DFT results

| crystal | symmetry | case | measured | theory | remark | result |
|---|---|---|---|---|---|---|
| Ni3Pd | Fm-3m | - | - | r²SCAN | - | cell volume per atom 12 Å³ per atom |
| Sc2PbHfO6 | R-3 | under 3 GPa pressure | - | PBEsol | - | a-axis length 5.634 Å; unit cell dimension c 15.05 Å; theoretical density 6.883 g cm⁻³; average distance from each atom to its closest neighbor 2.074 Å; mean bond length between the Sc site and its 6 nearest neighbours 2.145 Å |
| Ge2SbAsTe5 | P3m1 | - | - | rVV10 | doubtful: it includes the strain energy of another functional's geometry | formation energy per atom -0.1 eV/atom |
| Fe2Sn | Cmmm | - | - | PET-OMat-S (machine-learned potential) | doubtful: it relaxed to a cell whose proportions differ from the given one's by over 8% | formation energy per atom 0.3 eV/atom |
| ScLuO3 | C2/m | - | - | MACE-MPA-0+D3(BJ) (machine-learned potential) | - | cell volume per atom 12 Å³ per atom |
| MgZnO2 | P3m1 | +0.5% biaxial strain in the (0001) plane | - | PBE | - | directionally averaged hole effective mass (harmonic mean) 0.849 m₀; strain-induced change in total energy 0.335 meV per atom; mean in-plane stress σ_∥ (positive = tensile) 0.982 GPa |
| W3MoS2Se6 | P3m1 | uniaxial [11-20] strain of -1.2% | - | GFN1-xTB (tight binding) | doubtful | effective mass of electrons 0.78 m₀ |
| WZ indium(III) phosphide | - | - | InP (F-43m): Poisson's ratio 0.36, longitudinal speed of sound 5.13 km/s, Debye temperature 422 K (300 K, calorimetric); InP (cubic, F-43m): Knoop hardness 430 kgf/mm²; InP (zincblende, F-43m): transverse speed of sound 3.1 km/s (300 K) | PET-OMat-S+D3(BJ) (machine-learned potential) | - | second-order elastic constant C44 26.34 GPa; Voigt-Reuss-Hill Poisson ratio ν_VRH 0.290; empirically estimated Vickers hardness 4.694 GPa; speed of sound (longitudinal, polycrystalline) 4.709 km s⁻¹; polycrystalline transverse sound velocity 2.562 km s⁻¹; θ_D from elastic constants 288.9 K |
| TaNbO5 | Pmc21 | - | - | PBE | - | cell volume per atom 18 Å³ per atom |
| NaSr2OsS6 | Fm-3m | at 1.5 GPa | - | PBEsol | - | DOS within ~0.2 eV of E_F 0.836 states/eV per atom |
| zinc blende indium(III) arsenide | F-43m | uniaxial [111] strain of -1% | unstrained InAs (F-43m): volume 27.79 Å³/atom (diffraction) | PET-MAD-S 1.6+D3(BJ) (machine-learned potential) | - | cell volume per atom 28 Å³ per atom |
| LaYCr2O6 | R3 | under 2.5 GPa pressure | - | PET-OMat-S (machine-learned potential) | - | cell volume per atom 12 Å³ per atom |
| 14H-carborundum | P3m1 | - | SiC (3C, F-43m): smallest direct gap 6.0 eV (298 K) | HSE06@PBE | - | calculated minimum direct energy gap 3.983 eV |
| Ti3CoPd2Ge3 | Amm2 | uniaxial [001] strain of -1% | - | PET-MAD-S 1.6 (machine-learned potential) | - | cell volume per atom 15 Å³ per atom |
| ZrSeTe | - | 2D sheet | - | HSE06 | - | calculated band gap 1.1 eV |
| Zr2Ti3N5 | R-3m | -3% (0001) biaxial strain | - | MACE-MPA-0 (machine-learned potential) | - | strain-induced change in total energy 26.29 meV per atom; mean in-plane stress σ_∥ (positive = tensile) -13.67 GPa |
| InBiS2 | P-6m2 | under 3 GPa pressure | - | PBE | - | mean Fermi speed 3.911 10⁵ m/s |
| SnSi7 | Amm2 | at the lattice parameters of GeSi7 | - | GFN1-xTB (tight binding) | - | DOS within ~0.2 eV of E_F 0.039 states/eV per atom |
| Al2AsSb | C222 | uniaxial [100] strain of -1.5% | - | HSE06@PBE | - | calculated minimum direct energy gap 1.729 eV |
| Ta5NbN6 | Cm | under 10 GPa pressure | - | r²SCAN | - | DOS within ~0.4 eV of E_F 0.095 states/eV per atom |
| TiHfSi | P63/mmc | - | - | PBEsol | - | compression modulus 149 GPa |
| Re2N | P6_3/mmc | - | Re2N (phase not stated): formation enthalpy 1 kcal/mol (298 K) | RPBE | doubtful: it includes the strain energy of another functional's geometry | formation energy per atom 0.0 eV/atom |
| Ge2S3Se | - | sheet | - | HSE06@PBE | - | calculated band gap 0.9 eV |
| GaB7N4As4 | Pmm2 | - | - | GFN1-xTB (tight binding) | - | DOS within ~0.4 eV of E_F 0.056 states/eV per atom |
| C40 tantalum disilicide | P6_422 | - | a = 4.782, c = 6.565 Å (CrSi2 type), density 9.1 g/cm³ (ceramic, 298 K) | r²SCAN | - | a-axis length 4.783 Å; unit cell dimension c 6.555 Å; theoretical density 9.094 g cm⁻³; average distance from each atom to its closest neighbor 2.567 Å; minimum first-shell distance around Ta 2.604 Å; longest Ta–neighbour distance in the first coordination sphere 2.832 Å |
| InGa5P5As | P3m1 | +2% uniaxial strain along [0001] | - | PET-MAD-S 1.6+D3(BJ) (machine-learned potential) | - | strain-induced change in total energy 3.729 meV per atom; σ (uniaxial, tension positive) 2.813 GPa |
| TiGeSi | Fdd2 | - | - | r2SCAN+rVV10 | doubtful: it includes the strain energy of another functional's geometry | formation energy per atom -0.5 eV/atom |
| Li4AgBr5 | R-3m | - | - | PBE | - | directionally averaged hole effective mass (harmonic mean) 1.458 m₀ |
| Sc6SnB2Sb | P4/mmm | - | - | PET-OMAD-S (machine-learned potential) | - | cell volume per atom 19 Å³ per atom |
| Si3Ge3N8 | R3 | - | - | PBE0 | - | calculated minimum direct energy gap 5.504 eV |
| TaNbN2 | P-6m2 | - | - | PBE | - | DOS within ~0.2 eV of E_F 0.194 states/eV per atom; mean Fermi speed 4.301 10⁵ m/s; Voigt–Reuss–Hill shear modulus 204.8 GPa; E_Hill 508.1 GPa; second-order elastic constant C11 606.8 GPa; second-order elastic constant C12 213.9 GPa |
| Al5InTe3Se3 | - | 2D sheet, in-plane strain: +4%, biaxial | - | PBEsol | - | directionally averaged hole effective mass (harmonic mean) 1.965 m₀; strain-induced change in total energy 24.07 meV per atom; mean normal membrane stress (tension positive) 2.665 N/m |